Simulation summary

Compound & Space group & System & Theory & Remark & Result & measured \\
\hline
CdHgSSe & #160 & uniaxial [0001] strain of +1.6% & PET-OMAD-S (machine-learned potential) & without LO-TO splitting & ω_max(Γ) 251 1/cm & - \\
Cs2NaAlCl6 & #225 & biaxially strained by -3% in the (001) plane, cell otherwise fixed & PBE0@PBE & - & calculated direct gap Eg,dir 6.480 eV & - \\
InAlO3 & #140 & - & GGA-PBE & without LO-TO splitting & ω_max(Γ) 858 1/cm & - \\
NbNBr & #31 & uniaxial [100] strain of +1% & r2SCAN+D3(BJ) & - & longest N–X distance (X = first-shell neighbor) 2.074 angstrom; average transverse strain -0.288 % & - \\
thortveitite (Sc2Si2O7) & C2/m & +3% biaxial strain in the (001) plane & rigid-ion Morse (force field) & - & volume per atom 12.0 Å³/atom & unstrained Sc2Si2O7 (C2/m): volume 11.47 Å³/atom (diffraction) \\
HfTiO4 & Pnc2 & - & PBE0 & - & calculated Eg 5.50 eV & HfTiO4 (orthorhombic, Pbcn): optical gap 3.42 eV (film, as deposited, indirect allowed transition, XPS Hf:Ti 0.48:0.52, optical absorption) \\
yttrium dialuminide & #227 & biaxially strained by +1% in the (001) plane, cell otherwise fixed & PET-MAD-S 1.6 (machine-learned potential) & - & E_strained − E_unstrained 2.270 meV/atom; average in-plane stress (tensile positive) 1.782 GPa & - \\
hcp Rh & P63/mmc & at 4.5 GPa & GFN1-xTB (tight binding) & without LO-TO splitting & ω_max(Γ) 195 1/cm & - \\
Mo3Al8 & #12 & ε = -3% along [010], all other strain components zero & GGA-PBEsol & - & electronic density of states near the Fermi level (within about 0.4 eV) 0.215 states/eV per atom; E_strained − E_unstrained 11.46 meV/atom; longitudinal stress in uniaxial tension (+) or compression (−) -8.467 GPa & - \\
Fe2Se3O9 & #176 & - & r²SCAN & not the ground state & conduction-band effective mass 1.87 m_e & - \\
Pb2TiSnO6 & #25 & - & SevenNet-0 (machine-learned potential) & - & volume per atom 13.8 Å³/atom & - \\
Sr3CuFe2O6 & #123 & uniaxial [100] strain of +2.25% & GGA-PBE & - & electronic density of states near the Fermi level (within about 0.4 eV) 0.382 states/eV per atom; spin polarization near the Fermi level -60.17 %; largest on-site spin moment 3.038 Bohr magnetons; E_strained − E_unstrained 3.685 meV/atom; longitudinal stress in uniaxial tension (+) or compression (−) 3.752 GPa & - \\